{"compound": "Cs5CuGaSb3", "space_group": "No. 160", "method": "DFT-HSE06", "calculated least direct gap [eV]": 1.26}
{"compound": "BaSb2", "space_group": "No. 14", "method": "DFT-r2SCAN", "volume [Å³/atom]": 39, "lab value": "BaSb2 (P21/m): volume 34.73 Å³/atom (293 K, diffraction)"}
{"compound": "RuIrO3", "space_group": "No. 2", "method": "DFT-r2SCAN", "net magnetic moment [μB/atom]": 0.0}
{"compound": "BiInO3", "space_group": "C2/c", "method": "DFT-r2SCAN", "net magnetic moment [μB/atom]": 0.0}
{"compound": "La3Mn2N6", "space_group": "I4/mmm", "system": "double counting: fixed, bands: r2scan, kelvin: 600", "method": "r2SCAN+DMFT at 600 K with a fixed double counting, paramagnetic", "paramagnet's gap by DMFT [eV]": 0.0, "paramagnet's largest lasting local moment along one axis by DMFT [μB]": 2.11, "largest instantaneous local moment along one axis by DMFT [μB]": 2.64}
{"compound": "Y2MgS4", "space_group": "No. 65", "method": "r2SCAN+rVV10", "net magnetic moment [μB/atom]": 0.0}
{"compound": "CoAl2", "space_group": "No. 225", "method": "DFT-r2SCAN", "density [g/cm³]": 4.24, "cohesive energy [eV/atom]": 4.16, "states at Fermi level [per eV per atom]": 0.627}
{"compound": "MgBeB4C4", "space_group": "No. 8", "method": "r2SCAN+rVV10", "volume [Å³/atom]": 9}